Calculations on monoclinic In₂SeS [Cm, no. 8] with PBE+D3(BJ) yield a V/N of 27.5 A^3/atom.
With GGA-PBEsol, we obtain for orthorhombic Fe₂PtPd₂Ni₃ [Pmm2, no. 25] a V/N of 12.4 A^3/atom.
With PBE+D3(BJ), we obtain for trigonal Pt₂V₂S₇Te [P3m1, no. 156] a V/N of 17.6 A^3/atom.
With rigid-ion Morse (force field), we obtain for h-BN-type MgO ([0001] axis strained uniaxially by +1.5%) a V/N of 11.4 A^3/atom. Experimentally, unstrained MgO (Fm-3m) has a volume of 9.34 Å³/atom (296 K, diffraction).
Calculations on monoclinic BiSbS₃ [C2, no. 5] (+2% (001) biaxial strain) with CHGNet 0.3.0 (machine-learned potential) yield a V/N of 26.9 A^3/atom.
With MACE-MPA-0 (machine-learned potential), we obtain for tetragonal Fe₆Co₆PtNi [P4mm, no. 99] ([100] axis strained uniaxially by +3%) a V/N of 12.0 A^3/atom.
Calculations on monoclinic Zr₂TiGeO₈ [Cm, no. 8] with PET-MAD-S 1.6 (machine-learned potential) yield a V/N of 13.2 A^3/atom.
With GGA-PBEsol, we obtain for tetragonal Hf₂TiO₆ [I4/mmm, no. 139] a V/N of 10.1 A^3/atom.
With GGA-PBEsol, we obtain for Al4P3As [Pm] (-0.75% biaxial strain in the (100) plane) a V/N of 20.8 A^3/atom.
With MACE-MPA-0 (machine-learned potential), we obtain for orthorhombic SnSi₂CGe₂ [Imm2, no. 44] (-1% (001) biaxial strain) (remark: doubtful: it relaxed to a cell whose proportions differ from the given one's by over 8%) a V/N of 19.3 A^3/atom.
Calculations on trigonal TiTaAlC [P3̄m1, no. 164] (-1.5% (0001) biaxial strain) with GGA-PBEsol yield a V/N of 13.6 A^3/atom.
Calculations on bcc Mo (under 2 GPa) with PET-OMat-S (machine-learned potential) yield a V/N of 15.7 A^3/atom. In experiments on Mo (Im-3m) at ambient pressure, the volume is 15.59 Å³/atom (diffraction).
Calculations on Al3AsSb2 [P3m1] (-1.5% uniaxial strain along [11-20]) with GGA-PBE yield a V/N of 27.7 A^3/atom.
With PET-OMat-S (machine-learned potential), we obtain for hexagonal Na₂Pd₃Ni₃Ge₄ [P6/mmm, no. 191] a V/N of 16.6 A^3/atom.
With GGA-PBEsol, we obtain for tetragonal LaYTi₂O₆ [P4/mmm, no. 123] a V/N of 11.6 A^3/atom.
Calculations on Li3PS2Se2 [P-421m] (Cmm2 order with 29% unlike pairs) with GGA-PBE (remark: doubtful: the cells may differ in a second way, such as a distortion that only some of them made, so their differences needn't come from the stated change) yield a V/N of 21.6 A^3/atom.
Calculations on TiMo3N4 [P-3m1] (-2% biaxial strain in the (0001) plane) with SevenNet-l3i5 (machine-learned potential) yield a V/N of 9.9 A^3/atom.
Calculations on rhombohedral Zr₂Co₂BiSb [R3m, no. 160] with PET-OMat-S (machine-learned potential) yield a V/N of 19.5 A^3/atom.
Calculations on tetragonal Cd₄SnSe₅ [I4/mmm, no. 139] with PET-OMat-S (machine-learned potential) yield a V/N of 24.5 A^3/atom.
With SevenNet-0+D3(BJ) (machine-learned potential), we obtain for rhombohedral ZrRuN₂ [R3̄m, no. 166] a V/N of 10.6 A^3/atom.
Calculations on IrPdSi2 [Pmn21] with PET-MAD-S 1.6 (machine-learned potential) yield a V/N of 14.4 A^3/atom.
Calculations on orthorhombic CaTiO₃ [Pnma, no. 62] with PET-MAD-S 1.6 (machine-learned potential) yield a V/N of 11.1 A^3/atom. In experiments on it, the volume is 11.18 Å³/atom (298 K, diffraction).
With GGA-PBEsol, we obtain for monoclinic ScCu₂AlO₄ [C2/m, no. 12] (+0.5% (001) biaxial strain) a V/N of 11.4 A^3/atom.
With SevenNet-l3i5 (machine-learned potential), we obtain for SrFeNO2 [P4/mmm] (at 7.5 GPa) a V/N of 11.3 A^3/atom.
With optB88-vdW, we obtain for ZrTi3O8 [C222] a V/N of 12.3 A^3/atom.
With GGA-PBEsol, we obtain for simple cubic Si (under 10 GPa) a V/N of 14.7 A^3/atom. In experiments on Si (Fd-3m) at ambient pressure, the volume is 20.02 Å³/atom (diffraction).
With PET-OMat-S+D3(BJ) (machine-learned potential), we obtain for monoclinic In₃GaSe₄ [Cm, no. 8] a V/N of 28.1 A^3/atom.
With GGA-PBEsol, we obtain for cubic NbS [F4̄3m, no. 216] a V/N of 20.1 A^3/atom. When NbS (P-6m2) is measured, the volume is 15.55 Å³/atom (diffraction).
With WC, we obtain for monoclinic Au₃In₂Bi [C2/m, no. 12] a V/N of 21.9 A^3/atom.
With PET-OMat-S (machine-learned potential), we obtain for cubic GdLaPd₄ [F4̄3m, no. 216] a V/N of 19.8 A^3/atom.
Calculations on monoclinic SnWO₅ [Pm, no. 6] ([001] axis strained uniaxially by +2.4%) with GGA-PBE yield a V/N of 14.0 A^3/atom.
Calculations on orthorhombic PdAuSn₈ [C222, no. 21] with GGA-PBEsol yield a V/N of 24.1 A^3/atom.